Calculated properties

Within DFT-PBE, Rb6NiHgBi4 [Pmmn] is found to have a net spin moment of 0.00 μ_B/atom.
CsKAgBiBr6 [F-43m] (+2.25% biaxial strain in the (110) plane) was studied in DFT-PBEsol, where its hole conductivity effective mass (directional harmonic mean) equals 0.340 m_0, its E_strained − E_unstrained equals 3.576 meV/atom and its mean biaxial stress (tension positive) equals 0.739 GPa.
MgZrRuIn [F-43m] was studied in DFT-PBE, where its D(E) averaged from about 0.2 eV below to about 0.2 eV above E_F equals 0.699 states/eV per atom and its average Fermi velocity equals 3.794 10⁵ m/s.
HfSiO4 [Cmmm] was studied in DFT (LDA), where its electron effective mass equals 0.53 m_0.
4H-SiC [P63mc] (-1% biaxial strain in the (0001) plane) was studied in DFT-PBEsol, where its atomic volume equals 10.2 A^3/atom. When unstrained SiC (24-layer polytype, R3m) is measured, the volume is 10.37 Å³/atom (diffraction).
BaVO3 [Pm-3m] was studied in PW91, where its D(E) averaged from about 0.2 eV below to about 0.2 eV above E_F equals 0.375 states/eV per atom, its near-E_F spin polarization equals 19.28 % and its highest spin magnetic moment among all atomic sites equals 0.330 μB.
Within DFT-PBEsol, Sn4Cu3Au [No. 12] is found to have an atomic volume of 19.4 A^3/atom.
ruthenium metal [No. 194] was studied in MACE-MPA-0 (machine-learned potential) (remark: without LO-TO splitting), where its maximum zone-center phonon frequency (no LO-TO splitting) equals 207 cm^-1.
Within TPSS, WS3 [Pm-3m] is found to have a D(E) averaged from about 0.2 eV below to about 0.2 eV above E_F of 0.644 states/eV per atom, an average Fermi velocity of 5.201 10⁵ m/s, a Hill shear modulus of 42.52 GPa, a Hill Young's modulus E_H of 111.7 GPa, an elastic tensor component C11 of 225.2 GPa and an elastic tensor component C12 of 37.37 GPa.
Within DFT (r2SCAN), GeSiCSn [No. 25] (at 16 GPa) is found to have an a of 3.114 Å, a b-axis length of 3.838 Å, a lattice constant c of 5.310 Å, a mass per unit volume of 6.055 g/cc, a ⟨d_NN⟩ of 2.039 Å and a minimum distance from C to its nearest neighbors of 1.847 Å.
Within DFT-PBE, Mo6CuPt [Pm-3] (remark: doubtful: it includes the strain energy of another functional's geometry) is found to have an enthalpy of formation of 0.03 eV atom⁻¹.
NbHfO4 [No. 7] was studied in MACE-MPA-0 (machine-learned potential), where its Hill shear modulus equals 85.58 GPa, its Hill Young's modulus E_H equals 227.0 GPa, its Poisson's ratio ν_H in the Hill approximation equals 0.326, its longitudinal wave velocity of the polycrystalline aggregate equals 6.285 km/s, its polycrystalline transverse sound velocity equals 3.192 km/s and its Debye temperature (elastic) equals 478.1 K.